{"formula": "Zr3CN2", "sg": "C2/m", "case": "+1% uniaxial strain along [100]", "xc": "DFT-PBE", "lattice constant a [Å]": 17.18, "lattice constant b [Å]": 3.271, "lattice constant c [Å]": 5.666, "density [g/cm³]": 6.946, "mean distance to the nearest neighbour [Å]": 2.304, "shortest distance from C to its first shell of neighbours [Å]": 2.292}
{"formula": "LiNiO2", "sg": "R-3m", "case": "at 10 GPa", "xc": "CHGNet 0.3.0 (machine-learned potential)", "volume [Å³ per atom]": 8.0}
{"formula": "Tl2N2O3S3", "sg": "Pm", "xc": "DFT-PBEsol", "formation energy [eV per atom]": -0.15}
{"formula": "trigonal Cd3SeTe2", "sg": "#156", "case": "uniaxial [0001] strain of +2%, laterally clamped", "xc": "PET-MAD-S 1.6 (machine-learned potential)", "energy relative to the unstrained cell [meV/atom]": 2.673, "uniaxial stress, positive in tension [GPa]": 1.309}
{"formula": "Pb3CdS4", "sg": "Pmmm", "case": "+2% biaxial strain in the (001) plane, other dimensions held", "xc": "rSCAN", "theoretical smallest direct gap [eV]": 0.642}
{"formula": "NaLiS2", "sg": "P3m1", "case": "+0.75% biaxial strain in the (0001) plane", "xc": "DFT-PBEsol", "lattice constant a [Å]": 4.256, "lattice constant c [Å]": 9.807, "density [g/cm³]": 2.030, "mean distance to the nearest neighbour [Å]": 2.454, "shortest distance from Li to its first shell of neighbours [Å]": 2.668, "longest distance from Li to its first shell of neighbours [Å]": 2.766}
{"formula": "rhombohedral yttrium aluminum oxide YAlO3", "sg": "#148", "case": "external pressure of 2 GPa", "expt.": "YAlO3 (P63/mmc) at ambient pressure: volume 12.34 Å³/atom (diffraction)", "xc": "DFT-PBEsol", "volume [Å³ per atom]": 11.1}
{"formula": "TiSi3C4", "sg": "P3m1", "case": "+1.6% biaxial strain in the (0001) plane", "xc": "DFT-PBE", "energy relative to the unstrained cell [meV/atom]": 7.985, "mean in-plane stress, positive in tension [GPa]": 7.131}
{"formula": "SnSiO4", "sg": "Pmma", "case": "at 1.5 GPa", "xc": "DFT (r2SCAN)", "lattice constant a [Å]": 5.501, "lattice constant b [Å]": 5.680, "lattice constant c [Å]": 8.378, "density [g/cm³]": 2.674, "mean distance to the nearest neighbour [Å]": 1.699, "shortest distance from O to its first shell of neighbours [Å]": 1.601}
{"formula": "Ba2YTaF12", "sg": "C222", "case": "-2% uniaxial strain along [010]", "xc": "AM05", "theoretical smallest direct gap [eV]": 4.812}
{"formula": "Ta4GaTe4Se4", "sg": "F-43m", "expt.": "volume 24.51 Å³/atom (295 K, diffraction)", "xc": "DFT (r2SCAN)", "volume [Å³ per atom]": 25.3}
{"formula": "trigonal HfSSe", "sg": "#156", "xc": "DFT (LDA)", "theoretical band gap [eV]": 0.42}
{"formula": "CuO", "sg": "P42/mmc", "xc": "DFT (r2SCAN)", "lowest optical phonon at the zone centre (negative if imaginary) [cm⁻¹]": 177.5}
{"formula": "orthorhombic potassium scandium ruthenium oxide KScRu2O6", "sg": "#38", "xc": "MACE-MPA-0 (machine-learned potential)", "lowest optical phonon at the zone centre (negative if imaginary) [cm⁻¹]": -45.85}
{"formula": "hexagonal barium titanium oxide BaTiO3", "sg": "#194", "expt.": "BaTiO3 (tetragonal, P4mm): smallest direct gap 3.05 eV (single crystal, 298 K, from k^2 extrapolation, optical absorption edge)", "xc": "rSCAN", "theoretical smallest direct gap [eV]": 2.021}
{"formula": "tetragonal lanthanum titanium ruthenium oxide La2TiRuO6", "sg": "#123", "xc": "DFT (r2SCAN)", "density of states within about 0.2 eV of the Fermi level [states/eV per atom]": 0.222}
{"formula": "monoclinic titanium platinum silicide Ti3PtSi4", "sg": "#6", "case": "(001) in-plane biaxial strain of +1.5%", "xc": "DFT-PBEsol", "longest distance from Pt to its first shell of neighbours [Å]": 2.697, "strain normal to the (001) plane [%]": -2.098}
{"formula": "cubic BaSnO3", "sg": "#221", "expt.": "volume 13.87 Å³/atom (diffraction)", "xc": "DFT-PBE", "volume [Å³ per atom]": 14.6}
{"formula": "ZrNb3O8", "sg": "P2/m", "xc": "DFT-PBEsol", "volume [Å³ per atom]": 12.0}
{"formula": "chalcopyrite CuAlS2", "expt.": "hole mass 1.1 m_e (single crystal, heavy holes, topmost valence band V1, from exciton translation mass 1.0-1.3, exciton reflectivity analysis)", "xc": "DFT-PBE", "hole mass (harmonic mean over directions) [m_e]": 0.726}
{"formula": "rhombohedral intermetallic ZrAg", "sg": "#166", "xc": "rev-vdW-DF2", "theoretical band gap [eV]": 0.00}
{"formula": "orthorhombic ordered Hf0.5Zr0.5MoO4", "sg": "#47", "xc": "PET-OMat-S (machine-learned potential)", "lowest optical phonon at the zone centre (negative if imaginary) [cm⁻¹]": 102.2}
{"formula": "tetragonal lithium titanium oxide LiTiO2", "sg": "#123", "xc": "LDA+U", "volume [Å³ per atom]": 8.3}
{"formula": "tetragonal ZrSiO4", "sg": "#115", "expt.": "ZrSiO4 (I41/amd): band gap 7.1 eV (estimate from synchrotron-excited luminescence spectra)", "xc": "hybrid DFT (HSE06)", "theoretical band gap [eV]": 3.80}